DFT results

Crystal & Space group & System & Theory & Remark & Result & experiment \\
\hline
Mg2Cd3Se2Te3 & Imm2 & (100) surface, 4.5 Å film & r²SCAN & - & computed smallest valence-to-conduction band gap at the same k-point 2.375 eV & - \\
PbCaBa(1 0 1) surface & #129 & 4.4 Å slab & r2SCAN+rVV10 & - & computed smallest valence-to-conduction band gap at the same k-point 0.334 eV & - \\
In3GaPAs3 & Cm & (010) surface, 4.2 Å film & GW (G0W0 from PBEsol) & - & computed smallest valence-to-conduction band gap at the same k-point 2.933 eV & - \\
HfLa$_{2}$MgO$_{6}$(11$\bar{2}$0) surface & #148 & 11.4 Å slab & HISS & - & computed smallest valence-to-conduction band gap at the same k-point 5.874 eV & - \\
IrCs$_{3}$H$_{6}$ & #225 & - & HISS+SOC & - & computed smallest valence-to-conduction band gap at the same k-point 4.316 eV & - \\
ordered Ge$_{0.75}$Si$_{0.25}$ & #26 & - & r²SCAN & - & computed smallest valence-to-conduction band gap at the same k-point 0.389 eV & - \\
CoLaC & #14 & - & HSE12s+SOC & doubtful & computed smallest valence-to-conduction band gap at the same k-point 0.479 eV & - \\
Re2SSe3 & P-1 & sheet, 2 layers & LDA & - & computed smallest valence-to-conduction band gap at the same k-point 1.290 eV & - \\
ordered MoSe$_{1.75}$S$_{0.25}$ & #160 & two-dimensional structure, 1L & r2SCAN+rVV10 & - & computed smallest valence-to-conduction band gap at the same k-point 1.687 eV & - \\
IrSbP(0 1 0) surface & #14 & 12.3 Å slab & sX-LDA & - & computed smallest valence-to-conduction band gap at the same k-point 0.418 eV & - \\
Mg2Zn2Se3Te & Cm & (010) surface, 6.3 Å film & PBEsol & - & computed smallest valence-to-conduction band gap at the same k-point 2.210 eV & - \\
Bi4S5Se & C2/m & (010) surface, 6.1 Å film & HSE12s & - & computed smallest valence-to-conduction band gap at the same k-point 1.187 eV & - \\
yttrium fluoroselenide (YSeF) & #194 & (10$\bar{1}$0) surface, 7.0 Å slab & HISS+SOC & - & computed smallest valence-to-conduction band gap at the same k-point 3.783 eV & - \\
ordered Mg$_{0.5}$Hg$_{0.5}$Te & #122 & - & HSE06 & - & computed smallest valence-to-conduction band gap at the same k-point 1.571 eV; hole effective mass m$_{h}$* harmonically averaged over directions 0.267 m0 & - \\
alpha-rubidium telluride(0 0 1) surface & - & 10.9 Å slab & HSE06 & - & computed smallest valence-to-conduction band gap at the same k-point 2.295 eV & - \\
HfTlS$_{2}$F & #11 & - & r2SCAN+SOC & - & computed smallest valence-to-conduction band gap at the same k-point 1.736 eV & - \\
ordered PbSe$_{0.5}$Te$_{0.5}$(1 0 0) surface & #59 & 13.3 Å slab & PBEsol & - & computed smallest valence-to-conduction band gap at the same k-point 0.566 eV & bulk PbSe0.5Te0.5 (alloy, Fm-3m): band gap = 0.3 eV (300 K, optical gap) \\
stishovite (silica) & #136 & (1 0 0) surface, 8.4 Å slab & revTPSS & - & computed smallest valence-to-conduction band gap at the same k-point 4.994 eV & bulk SiO2 (P42/mnm): optical gap = 8.75 eV (single crystal, 290 K, optical absorption threshold) \\
HfGeN2O & Cc & - & HSE06 & - & computed smallest valence-to-conduction band gap at the same k-point 4.824 eV & - \\
CdAlCl4 & P-1 & - & rev-vdW-DF2 & - & computed smallest valence-to-conduction band gap at the same k-point 3.032 eV & - \\
strontium phosphide (Sr$_{3}$P$_{2}$) & #164 & (10$\bar{1}$0) surface, 17.6 Å slab & mBEEF & - & computed smallest valence-to-conduction band gap at the same k-point 0.372 eV & - \\
PtSbAs & #198 & - & GW (G0W0 from r2SCAN) & - & computed smallest valence-to-conduction band gap at the same k-point 0.960 eV & - \\
ZrHf$_{4}$Se$_{8}$Te$_{2}$ & #8 & two-dimensional structure, 1L & HSE03 & - & computed smallest valence-to-conduction band gap at the same k-point 0.376 eV & - \\
CoLaN$_{3}$(0 1 0) surface & #12 & 6.0 Å slab & r²SCAN & doubtful: the gap is so narrow that the bands may be crossed or inverted & computed smallest valence-to-conduction band gap at the same k-point 0.074 eV & - \\